PBE gives monoclinic RbBaNbSe₄ [P2₁/m, monoclinic] a net spin moment of 0.00 μ_B/atom.
HSE06 gives paraelectric LiNbO3 [R-3c] a computed lowest direct bandgap of 4.12 eV, a mass density of 4.67 g/cc and an energy relative to competing phases of 32 meV/atom. Measurements on LiNbO3 (R3c) find a smallest direct gap of 3.9 eV (single crystal, 298 K, direct transition) and a density of 4.644 g/cm³ (single crystal, congruent composition).
r2SCAN+rVV10 gives OsTe2 [Pnnm] a volume per atom of 23.0 A^3/atom. As measured, OsTe2 (Pa-3) has a volume of 21.81 Å³/atom (diffraction).
r2SCAN+rVV10 gives rhombohedral Cs₅AuP₂ [R3̄m, rhombohedral] a formation energy per atom of -0.49 eV atom⁻¹.
PBE gives tetragonal Sb₂SiO₅ [P4̄2₁m, tetragonal] a computed lowest direct bandgap of 3.67 eV.
r2SCAN predicts that ThScAl [I4/mmm] has a mass density of 6.47 g/cc, a crystal binding energy relative to isolated atoms of 4.77 eV atom⁻¹ and a density of states at the Fermi energy of 0.96 per eV per atom.
r2SCAN+U+rVV10 predicts that Mn2GeO5 [P-1] has a formation energy per atom of -1.93 eV atom⁻¹.
r2SCAN gives orthorhombic RbXeF₅ [Cmc2₁, orthorhombic] a mass density of 3.46 g/cc, an energy relative to competing phases of 42 meV/atom and a crystal binding energy relative to isolated atoms of 2.11 eV atom⁻¹.